1. ScHfFe4 (#216): DFT (r2SCAN) magnetic moment 1.17 μB/atom
2. PbZrI6 (P-31c): r2SCAN+rVV10 magnetic moment 0.00 μB/atom
3. Tm3B5O12 (Pmna): DFT (r2SCAN) (remark: 4f moments left out) magnetic moment 0.00 μB/atom
4. Li2Pd2In (#166): r2SCAN+rVV10 magnetic moment 0.00 μB/atom
5. Gd2VO2Se2 (C2/m): DFT (r2SCAN) magnetic moment 0.00 μB/atom
6. Nb2Co2AlSb (#115): DFT (r2SCAN) magnetic moment 0.00 μB/atom
7. InAl2Sb3 (Imm2): r2SCAN+rVV10 magnetic moment 0.00 μB/atom
8. TiGeO4 (#31): DFT (r2SCAN) magnetic moment 0.00 μB/atom
9. MgAs2O5 (P-1): DFT (r2SCAN) magnetic moment 0.00 μB/atom
10. Ti5Mo3 (#25): DFT (r2SCAN) magnetic moment 0.00 μB/atom
11. Ta6Ru6AsTe23 (#8): DFT (r2SCAN) magnetic moment 0.00 μB/atom
12. Cs3KW2O8 (#164): r2SCAN+U magnetic moment 0.00 μB/atom
13. Fe2MnSi (Fm-3m): DFT (r2SCAN) magnetic moment 0.00 μB/atom [observed: saturation moment per atom = 0.625 μB (isothermal magnetization at 100 K)]
14. LiAlSi2N4 (#31): DFT (r2SCAN) magnetic moment 0.00 μB/atom
15. Cs2(N3)I (I4/mmm): r2SCAN+rVV10 magnetic moment 0.00 μB/atom
16. NaCa3ZnAsSe3 (#129): r2SCAN+rVV10 magnetic moment 0.00 μB/atom